{"compound": "CaPbO2", "space_group": "Pmma, no. 51", "method": "PBEsol", "density [g/cm³]": 7.292, "mean distance to the nearest neighbour [Å]": 2.309, "lattice constant a [Å]": 4.853, "lattice constant b [Å]": 4.932, "lattice constant c [Å]": 5.314, "mean distance from the Ca site to its 6 nearest neighbours [Å]": 2.522}
{"compound": "pyrite-type PtSb2", "system": "+1% biaxial strain in the (001) plane", "experiment": "unstrained PtSb2 (geversite, Pa-3): density = 10.97 g/cm³ (X-ray density)", "method": "r²SCAN", "density [g/cm³]": 10.44, "mean distance to the nearest neighbour [Å]": 2.701, "shortest distance from Pt to its first shell of neighbours [Å]": 2.701, "longest distance from Pt to its first shell of neighbours [Å]": 2.716, "strain normal to the (001) plane [%]": -0.440}
{"compound": "InAl3", "space_group": "P-6m2, no. 187", "system": "on the lattice of CdAl3", "method": "r²SCAN", "lowest optical phonon at the zone centre (negative if imaginary) [cm⁻¹]": 50.76}
{"compound": "Ga2S3", "space_group": "Imm2", "system": "at 2 GPa", "experiment": "Ga2S3 (γ, F-43m) at ambient pressure: electronic permittivity = 5.8 (298 K, infrared reflectivity)", "method": "LDA", "lowest optical phonon at the zone centre (negative if imaginary) [cm⁻¹]": 80.56, "mean electronic relative permittivity": 6.834, "long-wavelength refractive index (mean over directions)": 2.614}
{"compound": "C", "system": "sheet, +1% uniaxial strain in its plane, at right angles to a shortest lattice vector", "method": "MACE-MPA-0 (machine-learned potential)", "remark": "without LO-TO splitting", "highest zone-center phonon [cm⁻¹]": 1214}
{"compound": "Mg2Zn3O5", "space_group": "R3m, no. 160", "system": "-3% uniaxial strain along [0001]", "method": "SevenNet-0 (machine-learned potential)", "energy relative to the unstrained cell [meV/atom]": 5.761, "uniaxial stress, positive in tension [GPa]": -4.870}
{"compound": "CoAl2", "space_group": "P-3m1", "method": "MACE-MPA-0 (machine-learned potential)", "remark": "without LO-TO splitting", "highest zone-center phonon [cm⁻¹]": 300}
{"compound": "K2Te3", "space_group": "Pnma, no. 62", "system": "+0.75% biaxial strain in the (001) plane", "experiment": "unstrained K2Te3 (Pnma): volume = 37.70 Å³/atom (diffraction)", "method": "PET-OMat-S (machine-learned potential)", "volume [Å³ per atom]": 39.7}
{"compound": "AgB3P3", "space_group": "Pm, no. 6", "method": "PBE", "density of states within about 0.2 eV of the Fermi level [states/eV per atom]": 0.179}
{"compound": "GaSc3N4", "space_group": "P-43m, no. 215", "method": "PET-OMat-S (machine-learned potential)", "bulk modulus [GPa]": 144}
{"compound": "Ta2MoSi6", "space_group": "C222, no. 21", "method": "r²SCAN", "remark": "doubtful: it includes the strain energy of another functional's geometry", "formation energy [eV per atom]": -0.42}
{"compound": "MgZnO2", "space_group": "Cm, no. 8", "system": "+1.5% shear strain between [100] and [010]", "method": "PBE", "mean distance to the nearest neighbour [Å]": 1.990, "shortest distance from Zn to its first shell of neighbours [Å]": 1.994, "longest distance from Zn to its first shell of neighbours [Å]": 2.022}
{"compound": "CoCuMo2", "space_group": "P4/mmm, no. 123", "system": "on the lattice of CoCuAl2", "method": "LDA", "density of states within about 0.2 eV of the Fermi level [states/eV per atom]": 1.380, "mean Fermi velocity [10⁵ m/s]": 2.746, "largest spin moment on one atom [μB]": 0.000}
{"compound": "KNiFeAs2", "space_group": "I-4m2, no. 119", "method": "PBE", "formation energy [eV per atom]": -0.37}
{"compound": "BaCaTi2O6", "space_group": "Cmcm, no. 63", "method": "PBE", "remark": "doubtful", "hole mass (harmonic mean over directions) [m_e]": 2.090}
{"compound": "Sc2AlIn3N6", "space_group": "P1, no. 1", "system": "-0.75% biaxial strain in the (010) plane", "method": "CHGNet 0.3.0 (machine-learned potential)", "volume [Å³ per atom]": 14.6}